DFT (LDA) predicts that SrPbTi2O6 (P4/mmm) (+1% biaxial strain in the (001) plane) (remark: doubtful) has a hole mass (harmonic mean over directions) of 1.595 m_e.

DFT (r2SCAN) gives CaMg2Bi2 (#164) a hole mass (harmonic mean over directions) of 0.149 m_e, a shear modulus (Hill average) of 25.57 GPa, a Young's modulus (Hill average) of 62.78 GPa, an elastic constant C11 of 74.93 GPa and an elastic constant C12 of 25.22 GPa. As measured, CaMg2Bi2 (P-3m1) has a hole mass of 0.46 m_e (single crystal, density-of-states mass from room-temperature Seebeck and Hall data).

AM05 gives tetragonal Mg2TiO4 ((001) plane strained biaxially by -4.5%, remaining dimensions unchanged) a hole mass (harmonic mean over directions) of 1.786 m_e, an energy relative to the unstrained cell of 52.21 meV/atom and a mean in-plane stress, positive in tension of -18.44 GPa.

DFT (PBE) gives Y4AsO4Cl (C2/m) (remark: doubtful) a hole mass (harmonic mean over directions) of 0.301 m_e.

DFT (PBEsol) gives a sheet of ZnCl2 a hole mass (harmonic mean over directions) of 1.078 m_e.

optB88-vdW predicts that TiWO5 (#6) ((001) in-plane biaxial strain of -1%) has a hole mass (harmonic mean over directions) of 1.841 m_e.

DFT (PBE) gives PbSiO4 (#109) a hole mass (harmonic mean over directions) of 1.756 m_e.

DFT (PBE) predicts that Hf3ZrO8 (#111) (-0.5% [001] uniaxial strain) (remark: doubtful) has a hole mass (harmonic mean over directions) of 1.826 m_e.

PBE+D3 predicts that K2Si2O5 (#88) (remark: doubtful) has a hole mass (harmonic mean over directions) of 5.491 m_e.

DFT (PBEsol) gives In2GeSiO7 (Cm) (+1% biaxial strain in the (010) plane) (remark: doubtful) a hole mass (harmonic mean over directions) of 2.251 m_e.

DFT (PBEsol) gives GaAlN2 (#156) (+2% [0001] uniaxial strain) a hole mass (harmonic mean over directions) of 0.588 m_e, an energy relative to the unstrained cell of 4.503 meV/atom and a uniaxial stress, positive in tension of 6.809 GPa.

optB88-vdW predicts that Ga3Al3P2As4 (#156) (+1.12% shear deformation between [1-100] and [0001]) has a hole mass (harmonic mean over directions) of 0.199 m_e.

DFT (PBEsol) predicts that Mg2SnSiO6 (#146) has a hole mass (harmonic mean over directions) of 2.172 m_e, a shear modulus (Hill average) of 95.51 GPa, a Young's modulus (Hill average) of 240.3 GPa, an elastic constant C11 of 349.4 GPa and an elastic constant C12 of 135.8 GPa.

DFT (PBEsol) predicts that YLuAl2O6 (#164) ((10-10) in-plane biaxial strain of +2%) has a hole mass (harmonic mean over directions) of 1.240 m_e, an energy relative to the unstrained cell of 7.869 meV/atom and a mean in-plane stress, positive in tension of 5.626 GPa.

DFT (PBEsol) predicts that InGa3Al2N6 (#146) has a hole mass (harmonic mean over directions) of 0.506 m_e.

PBEsol+D3(BJ) predicts that Cs2ClBr (#123) ((001) in-plane biaxial strain of -3%) has a hole mass (harmonic mean over directions) of 0.952 m_e, an energy relative to the unstrained cell of 8.740 meV/atom and a mean in-plane stress, positive in tension of -1.351 GPa.

TPSS gives K4ZnP2 (#20) ((001) in-plane biaxial strain of +3%) (remark: doubtful) a hole mass (harmonic mean over directions) of 1.485 m_e.

DFT (r2SCAN) predicts that MgZn4O5 (#12) (remark: doubtful) has a hole mass (harmonic mean over directions) of 0.891 m_e.

DFT (PBEsol) predicts that LaBiAl2O6 (#155) has a hole mass (harmonic mean over directions) of 1.638 m_e.

DFT (PBE) predicts that CsRbLu2Se4 (#1) has a hole mass (harmonic mean over directions) of 0.406 m_e and an energy relative to the C2/m order of 0.101 meV/atom.

DFT (r2SCAN) predicts that Sr3Hf2ZrO9 (#123) ((001) plane strained biaxially by +3%, remaining dimensions unchanged) (remark: doubtful) has a hole mass (harmonic mean over directions) of 1.335 m_e.

DFT (PBEsol) gives PbTa2O6 (#146) a hole mass (harmonic mean over directions) of 2.385 m_e.

DFT (PBEsol) predicts that an isolated sheet of YInTe2Cl2 (biaxial strain ε_∥ = +1.2%) has a hole mass (harmonic mean over directions) of 0.729 m_e.

DFT (PBE) gives alpha-AgSbS2 (#15) (+1.5% strain along [001], no Poisson relaxation) a hole mass (harmonic mean over directions) of 0.998 m_e, an energy relative to the unstrained cell of 0.652 meV/atom and a uniaxial stress, positive in tension of 0.628 GPa.

DFT (PBE) gives an isolated sheet of SnPbSSe (biaxial strain ε_∥ = +0.75%) a hole mass (harmonic mean over directions) of 0.212 m_e, an energy relative to the unstrained cell of 1.141 meV/atom and a mean in-plane stress, positive in tension of 0.536 N/m.

DFT (LDA) gives Pb3ZrTi2O9 (#99) a hole mass (harmonic mean over directions) of 0.561 m_e.

DFT (PBE) predicts that LaTiTaO6 (#33) ((001) in-plane biaxial strain of -0.75%) (remark: doubtful) has a hole mass (harmonic mean over directions) of 1.894 m_e.

DFT (LDA) predicts that K6Si2O7 (#14) (remark: doubtful) has a hole mass (harmonic mean over directions) of 7.888 m_e.

DFT (PBEsol) predicts that CdZn4S5 (#160) ((10-10) in-plane biaxial strain of -2.4%) has a hole mass (harmonic mean over directions) of 0.514 m_e, an energy relative to the unstrained cell of 9.766 meV/atom and a mean in-plane stress, positive in tension of -3.099 GPa.

PBE+D3(BJ) gives LiInNCl (R3m) (remark: doubtful) a hole mass (harmonic mean over directions) of 0.538 m_e.

DFT (PBE) predicts that BaPbTi2O6 (#25) ((100) in-plane biaxial strain of +3%) (remark: doubtful) has a hole mass (harmonic mean over directions) of 1.485 m_e.

DFT (PBEsol) predicts that AlPN2 (#160) (remark: doubtful: the gap is so narrow that the bands may be inverted) has a hole mass (harmonic mean over directions) of 0.440 m_e.